SnSb [No. 191], under an applied pressure of 6 GPa / DFT-PBEsol / cell volume per atom 25.1 A^3/atom [expt.: SnSb (Fm-3m) at ambient pressure: volume = 28.79 Å³/atom (diffraction)]
SnNbS₃Se [No. 156] / PBE+D3(BJ) / density of states N(E) averaged over approximately EF ± 0.2 eV 0.420 states/eV per atom
SnI4 [P-43m] / r2SCAN+D3(BJ) / cell volume per atom 46.5 A^3/atom [expt.: SnI4 (Pa-3): volume = 46.07 Å³/atom (diffraction)]
HfTiCrN₃ [No. 107] / DFT-PBEsol / cell volume per atom 9.9 A^3/atom
Hg₂Cd₄SSe₅ [No. 156], under uniaxial strain of +1% in the [0001] direction / DFT-r2SCAN / a-axis lattice constant 4.313 Å / unit-cell parameter c 21.38 Å / theoretical density 6.160 g cm⁻³ / average nearest-neighbor distance 2.638 Å / shortest Hg–neighbor distance in the first coordination shell 2.613 Å / d_max from Hg to its first coordination shell 2.693 Å
beta-tin Si [I41/amd] / DFT-PBEsol (remark: without LO-TO splitting) / highest phonon wavenumber at q = 0 (without LO–TO splitting) 342 cm^-1 [expt.: Si (Fd-3m): highest zone-centre phonon = 520 cm⁻¹ (Raman scattering)]
TaYO₄ [No. 4], under biaxial strain of +2.4% in the (001) plane / DFT-PBEsol (remark: doubtful) / mh* (harmonic average over directions) 2.551 m0
MgBr2, sheet / AM05 / ionisation energy 7.35 eV